DFT results

According to r2SCAN, trigonal LiHgFeF6 [P-31c] has a highest spin magnetic moment among all atomic sites of 4.270 μB.
At the r2SCAN level, tetragonal Cd2SnGeAs4 [I-4] shows a heat of formation of -0.18 eV per atom.
At the PBEsol level, rhombohedral BiFeO3 [R3c] (under 5 GPa pressure) shows a volume of 11.6 Å3/atom. Measurements on BiFeO3 (R3c) at ambient pressure find a volume of 12.48 Å³/atom (diffraction).
According to PBEsol, trigonal InScN2 [P3m1] has an a-axis length of 3.536 Å, a cell parameter along the c axis of 5.461 Å, a density of 5.274 g/cm^3, an average nearest-neighbor distance of 2.111 Å, a shortest center-to-vertex distance in the N coordination polyhedron of 2.094 Å and a maximum first-shell bond length around nitrogen of 2.178 Å.
At the SevenNet-0 (machine-learned potential) level, orthorhombic IrPdSi2 [Pmn2_1] (remark: doubtful: it relaxed to a cell whose proportions differ from the given one's by over 8%) shows a heat of formation of -0.64 eV per atom.
According to PW91, an isolated sheet of GeSb2S4 (same cell size and shape as GeSb2Se4) (remark: doubtful) has an electronic density of states near the Fermi level (within about 0.2 eV) of 0.139 states/eV per atom.
According to SevenNet-0 (machine-learned potential), trigonal Ni2Al [P-3m1] (+3% [11-20] uniaxial strain) has an energy relative to the unstrained structure of 2.485 meV per atom and a tension-positive uniaxial stress of 2.825 GPa.
At the MACE-MPA-0+D3(BJ) (machine-learned potential) level, tetragonal Ba3ZrTi2O9 [P4mm] shows a volume of 13.7 Å3/atom.
According to r2SCAN, monoclinic PtP2 [C2/c] has a volume of 16.9 Å3/atom. In the lab, PtP2 (Pa-3) shows a volume of 15.40 Å³/atom (diffraction).
At the PBEsol level, HfNb2CN2 [Imm2] (+1.2% uniaxial strain along [010]) shows an a-axis length of 3.132 Å, a cell length b of 4.455 Å, a cell parameter along the c axis of 9.535 Å, a density of 10.09 g/cm^3, an average nearest-neighbor distance of 2.202 Å and a shortest center-to-vertex distance in the C coordination polyhedron of 2.174 Å.
According to PBE, cubic ReO3 (remark: doubtful) has a volume of 13.7 Å3/atom. When it is measured, the volume is 13.02 Å³/atom (diffraction).
According to PBE, rhombohedral CdMn2ZnTe4 [R3m] (+0.8% [11-20] uniaxial strain) has a highest spin magnetic moment among all atomic sites of 4.297 μB, an energy relative to the unstrained structure of 0.240 meV per atom and a tension-positive uniaxial stress of 0.305 GPa.
At the AM05 level, tetragonal K2AgFeH6 [P4/mmm] shows a heat of formation of 0.06 eV per atom.
At the TASK level, InAlS3 [Cm] (-1% uniaxial strain along [010]) (remark: doubtful) shows a reciprocal of the direction-averaged inverse hole effective mass of 0.833 m_0.
According to PBEsol, WMoN2 [P3m1] has an electronic density of states near the Fermi level (within about 0.2 eV) of 0.674 states/eV per atom.
At the PBE+D3(BJ) level, hexagonal AgGaS2 [P-6m2] shows a density of 4.401 g/cm^3, an average nearest-neighbor distance of 2.362 Å, an a-axis length of 3.782 Å, a cell parameter along the c axis of 14.72 Å and a mean bond length between the Ag site and its 4 nearest neighbours of 2.459 Å. Experiment gives AgGaS2 (I-42d) a density of 4.58 g/cm³.
According to GFN1-xTB (tight binding), 4H-SiC [P63mc] (started as P63mc (form 2)) has an energy difference ΔE with respect to the R3m phase of 2.33 meV per atom.
At the PET-OMat-S (machine-learned potential) level, cubic Li2InCd [Fm-3m] (under 2 GPa pressure) shows a volume of 17.7 Å3/atom.
According to r2SCAN+D4, monoclinic CuGaSiO4 [Cc] ((001) biaxial strain, ε = +1%) has a volume of 11.3 Å3/atom.
At the PBE level, monoclinic Hf2WVO8 [C2/m] shows an a-axis length of 9.606 Å, a cell length b of 6.269 Å, a cell parameter along the c axis of 4.802 Å, a density of 8.267 g/cm^3, an average nearest-neighbor distance of 2.002 Å and a cell angle beta (conventional cell) of 90.65 degrees.
At the PBE level, HfWCSi [R3m] shows an electronic density of states near the Fermi level (within about 0.2 eV) of 0.391 states/eV per atom and an avg. Fermi velocity vF of 3.895 10⁵ m/s.
At the PBEsol level, cubic Cr3ZnN [Pm-3m] shows a heat of formation of -0.25 eV per atom.
At the PBEsol level, triclinic Sn2SiGeSe8 [P-1] (under 2 GPa pressure) shows an a-axis length of 6.315 Å, a cell length b of 6.353 Å, a cell parameter along the c axis of 7.042 Å, a density of 5.727 g/cm^3, an average nearest-neighbor distance of 2.514 Å and a shortest center-to-vertex distance in the Se coordination polyhedron of 2.359 Å.
According to PBE, tetragonal HfZr3O8 [P-4m2] (-2.4% equibiaxial strain in (001), other strain components zero) has a CBM effective mass of 0.93 m_0.